First-principles data

Sc-Ag compound ScAg2 in I4/mmm, No. 139 by PBEsol → energy of formation -0.34 eV/atom
CuNi3O4 (copper nickel oxide) in Cmmm, No. 65 by r2SCAN → energy of formation -1.03 eV/atom
BaYAu2Si2 (barium yttrium gold silicide) in P-3m1, No. 164 by r2SCAN → energy of formation -0.80 eV/atom
K2PtP2 (potassium platinum phosphide) in Cmcm, No. 63 by r2SCAN → energy of formation -0.67 eV/atom
C2H5O2N in P32 by vdW-DF2 → energy of formation -0.55 eV/atom; vs experimental value: formation enthalpy = -528.6 kJ/mol (298.15 K, Active Thermochemical Tables evaluation)
CsSnS3 (cesium tin sulfide) in P-1, No. 2 by r²SCAN+rVV10 → energy of formation -0.88 eV/atom
Ag3P2Te in P2_1/c, No. 14 by r2SCAN → energy of formation -0.04 eV/atom
Na2Ge2Si2O7 in P-3 by r²SCAN+rVV10 → energy of formation -2.36 eV/atom
NiSi2P3 in P1, no spin by r2SCAN → energy of formation -0.30 eV/atom
RaBaNH in R-3m by r²SCAN+rVV10 → energy of formation -0.63 eV/atom
Zr6Sb2Se in P-62m by r2SCAN → energy of formation -0.79 eV/atom
tetragonal OSZr by r2SCAN → energy of formation -2.77 eV/atom